With DFT-r2SCAN, we obtain for NaMgBr3 (space group Pnma, orthorhombic) a heat of formation of -1.71 eV atom⁻¹.

With rev-vdW-DF2, we obtain for Hg2TlAs2 (space group R-3m, rhombohedral) a heat of formation of 0.01 eV atom⁻¹.

Calculations on Pt3Sn2Bi (space group Cmcm) with DFT-r2SCAN yield a heat of formation of -0.48 eV atom⁻¹.

With DFT-r2SCAN, we obtain for TaSiN3 (space group C2/m, monoclinic) a heat of formation of -1.13 eV atom⁻¹.

With DFT-r2SCAN, we obtain for W8N (space group Fmm2, orthorhombic) a heat of formation of -0.03 eV atom⁻¹.

Calculations on chalcopyrite ZnSnN2 (space group I-42d, tetragonal) with DFT-r2SCAN yield a heat of formation of -0.08 eV atom⁻¹.

Calculations on Zn2NiTi3O9 (space group P-3, trigonal) with DFT-r2SCAN yield a heat of formation of -2.60 eV atom⁻¹.

With DFT-r2SCAN, we obtain for Ti2NbWC4 (space group P2/m, monoclinic) a heat of formation of -0.67 eV atom⁻¹.

With r2SCAN+U, we obtain for LiCuO2 (space group P2_1/c, monoclinic) a heat of formation of -1.26 eV atom⁻¹.

With r2SCAN+rVV10, we obtain for 1T'-TaTe2 (space group C2/m, monoclinic) a heat of formation of -0.43 eV atom⁻¹.

Calculations on Pb2NiWO6 (space group Pnma, orthorhombic) with r2SCAN+U yield a heat of formation of -1.70 eV atom⁻¹.

With DFT-r2SCAN, we obtain for Y5Ge3 (space group P6_3/mcm, hexagonal) a heat of formation of -0.93 eV atom⁻¹. In experiments on it, the formation enthalpy is -718.4 kJ/mol (298.15 K).